Simulation summary

As measured, In0.5Al0.5P (alloy, F-43m) has a smallest direct gap of 2.69 eV (film, 5 K). According to GW (G0W0 from PBE), ordered In0.5Al0.5P (P-4m2) (uniaxial [001] strain of -0.5%) has a computed E_g^dir of 2.434 eV.
According to DFT-PBE, ordered Al0.5In0.5 (Pm-3m) has an E_f of 0.2 eV per atom.